Calculated properties

SevenNet-0+D3(BJ) (machine-learned potential) run on BaNiF6 (barium hexafluoronickelate(IV)) (space group R-3m, rhombohedral), +1% axial strain in the [1-100] direction finished: ΔE vs. the undeformed cell = 0.199 meV atom⁻¹, uniaxial stress σ (positive in tension) = 0.464 GPa
SevenNet-0 (machine-learned potential) run on ordered Zr0.5Ti0.5ZnCuIn (space group P-4m2, tetragonal) (remark: doubtful: it relaxed to a cell whose proportions differ from the given one's by over 8%) finished: ΔE_f = -0.15 eV atom⁻¹
MACE-MPA-0 (machine-learned potential) run on Ba2 Cd2 O1 P2 (space group I4/mmm, tetragonal) finished: Hill-averaged shear modulus G_H = 22.32 GPa, Young's modulus (Voigt–Reuss–Hill average) = 59.51 GPa, c11 = 92.83 GPa, c12 = 62.72 GPa, c13 = 30.20 GPa, c33 = 104.7 GPa
DFT-HSE06 run on TiCu (space group Pmma) (remark: doubtful: it relaxed to a cell whose proportions differ from the given one's by over 8%) finished: minimum optical phonon frequency ω_min at the Γ point (imaginary modes negative) = 62.81 1/cm
DFT-HSE06 run on ordered Rb0.5K0.5Cl (space group Fm-3m, cubic) finished: V/N = 29.6 Å3/atom
rev-vdW-DF2 run on La3LuCo4Si4 (space group I4mm) (remark: doubtful: it includes the strain energy of another functional's geometry) finished: ΔE_f = -0.68 eV atom⁻¹
PBEsol+D3(BJ)+U run on ordered Mg0.5Cd0.25Zn0.25S (space group I-42m, tetragonal) finished: hole conductivity effective mass (directional harmonic mean) = 0.495 m0
MS-B86bl run on Ca1 Pt2 Ti2 (space group I4/mmm, tetragonal) finished: V/N = 20.2 Å3/atom
rVV10 run on 2H-WTe2 (space group P63/mmc), +2.4% biaxial strain in the (0001) plane finished: calculated minimum direct band gap = 0.715 eV
DFT-PBEsol run on Cs1 In1 O2 (space group R3m, rhombohedral) finished: ΔE_f = -1.51 eV atom⁻¹
DFT-PBEsol run on As1 Ba1 I1 Sr1 (space group R3m, rhombohedral), +0.8% biaxial strain parallel to (11-20) finished: calculated minimum direct band gap = 1.252 eV
DFT-r2SCAN run on ordered ZnS0.5Te0.5 (space group I-42d, tetragonal) finished: orientationally averaged electronic relative permittivity ε_r,∞ = 6.775, directionally averaged long-wavelength refractive index = 2.603, optical birefringence (extraordinary minus ordinary) = 0.019
PET-MAD-S 1.6 (machine-learned potential) run on C2 N1 Ti6 Zr3 (space group C2/m, monoclinic) finished: Hill-averaged shear modulus G_H = 82.08 GPa, Young's modulus (Voigt–Reuss–Hill average) = 202.7 GPa, maximum zone-centre phonon frequency ω_max of the modelled cell = 645.3 1/cm, alloy formation enthalpy from the Cmmm parent compounds ZrTi2N and ZrTi2C = -5.040 meV atom⁻¹, polycrystalline Poisson's ratio ν (Hill average) = 0.235, polycrystalline longitudinal elastic wave velocity v_l = 6.645 km s⁻¹
evGW0@r²SCAN run on ordered Cs0.5Li0.5I (space group P4/nmm, tetragonal), +1.5% axial strain in the [001] direction finished: calculated bandgap energy = 5.83 eV
DFT-PBEsol run on HfMnFe6Al4 (space group C2/m) finished: transverse wave speed c_T in a polycrystalline solid = 3.708 km s⁻¹, θ_D^el = 537.4 K
DFT-HSE06 run on ordered In0.75Al0.25Sb0.5As0.5 (space group R3m, rhombohedral), -2.4% biaxial strain parallel to (0001) finished: V/N = 29.2 Å3/atom
HSE06+BSE run on CsMgAgS2 (space group Cmme) finished: refractive index at 589 nm including excitonic effects = 2.309
HSEsol+SOC run on As1 La6 P3 Se2 (space group C2, monoclinic) finished: average DOS within approximately ±0.4 eV of the Fermi level = 0.267 states/eV per atom, alloy formation enthalpy from the Immm parent compounds La3As2Se and La3P2Se = 1.031 meV atom⁻¹
PBEsol+D3 run on ordered Ba0.5Ca0.5CuSi (space group P-3m1, trigonal) finished: average DOS within approximately ±0.2 eV of the Fermi level = 0.713 states/eV per atom
rVV10 run on ordered W0.75Mo0.25S2 (space group P-6m2, hexagonal) finished: calculated bandgap energy = 0.81 eV; vs expt.: W0.75Mo0.25S2 (alloy, P63/mmc): optical gap 1.9 eV (1 layer, reflectance contrast at room temperature)
HSE06+D3(BJ) run on ordered Ga0.875Al0.125S (space group P3m1, trigonal), uniaxial [11-20] strain of +1%, laterally clamped finished: calculated minimum direct band gap = 2.665 eV, ΔE vs. the undeformed cell = 0.808 meV atom⁻¹, uniaxial stress σ (positive in tension) = 1.228 GPa
PBEsol on HSE06 bands+SOC run on Ga2 Mg1 N4 Pb1 (space group I-42m, tetragonal) finished: one-third of the trace of the electron mobility tensor at room temperature = 1269 cm²/(V s), basal-plane electron mobility at room temperature = 1333 cm²/(V s), electron mobility parallel to c at room temperature = 1141 cm²/(V s), μ_p at room temperature (isotropic average) = 53.00 cm²/(V s), in-plane (ab) hole mobility at room temperature = 57.65 cm²/(V s), c-axis hole mobility at room temperature = 43.70 cm²/(V s)
PET-OMAD-S+D3(BJ) (machine-learned potential) run on Br1 La1 Li1 N1 (space group R3m, rhombohedral) finished: c11 = 93.11 GPa, c12 = 46.45 GPa, c13 = 21.72 GPa, c33 = 78.88 GPa, c44 = -1.22 GPa
DFT-PBEsol run on Au4 Cu1 Si1 (space group Cmmm, orthorhombic) finished: minimum optical phonon frequency ω_min at the Γ point (imaginary modes negative) = 54.64 1/cm
DFT-r2SCAN run on C1 Hf3 Mo1 N3 (space group Amm2, orthorhombic) finished: ΔE_f = -1.38 eV atom⁻¹
DFT-HSE06 run on CdZn3Se4 (space group R3m), at 3 GPa finished: calculated bandgap energy = 2.01 eV; vs expt.: CdZn3Se4 (alloy, F-43m): band gap 2.46 eV (film, 15 K, photoluminescence)
r²SCAN+D3(BJ) run on ZrSe3 (zirconium triselenide) (space group P21/m, monoclinic), -1% axial strain in the [010] direction finished: V/N = 23.8 Å3/atom; vs expt.: unstrained ZrSe3 (P21/m): volume 23.89 Å³/atom (diffraction)
DFT-HSE06 run on Ba4 Bi1 Zn5 (space group C2/m, monoclinic) finished: V/N = 31.8 Å3/atom
r²SCAN+D3(BJ)-ATM run on Ag1 K1 Nb1 O4 Rb1 (space group I-4, tetragonal) (remark: doubtful) finished: hole conductivity effective mass (directional harmonic mean) = 2.514 m0
DFT-HSE06 run on Mo1 Nb1 (space group C2/m, monoclinic) (remark: doubtful: it includes the strain energy of another functional's geometry) finished: ΔE_f = -0.12 eV atom⁻¹
rMS-RPBEl run on Al1 Zr1 (space group Pnma, orthorhombic) finished: V/N = 19.6 Å3/atom
DFT-HSE06 run on Sr2NbO4 (space group I4/mmm), on the lattice of Ba2NbO4 finished: average DOS within approximately ±0.2 eV of the Fermi level = 0.343 states/eV per atom